Formula, Symmetry, System, Functional, Calculated band gap [eV], experimental value
MnGe2, I4/mcm, "(101) surface, 13.2 Å film", HSE06 hybrid DFT, 0.00, -
ZrNb5Ir2, #115, -, HSE06 hybrid DFT, 0.00, -
VMo, Pm-3m, "(110) surface, 8.6 Å film", HISS+SOC, 0.00, -
Zn12Si5GeO24, #1, -, HSE06 hybrid DFT, 4.68, -
Sc3Au2Ga4 (001) surface, #12, 21.9 Å thick, HSE06 hybrid DFT, 0.00, -
Si3GeO8, #81, -, HSE06 hybrid DFT, 7.16, -
SnGeS3, #14, -, r2SCAN+rVV10, 1.64, band gap = 2.23 eV
Ca4Al2N (110) surface, #141, 8.5 Å thick, DFT-LDA, 0.00, -
BaAgBiTe3, P21/m, -, HSE06 hybrid DFT, 1.26, -
Y6Zn5Al, #65, -, HSE06 hybrid DFT, 0.00, -
Sr2HfTe4, #55, -, N12-SX, 1.04, -
Pt4SSe4Te3, Pm, "sheet, 2 layers", r2SCAN+D3(BJ), 0.00, -